[PBEsol] InGaAl2O6 [#146]: volume = 9.7 Å3/atom
[PBEsol] TiSi2-type titanium digermanide: volume = 15.5 Å3/atom [measured: volume = 15.97 Å³/atom (diffraction)]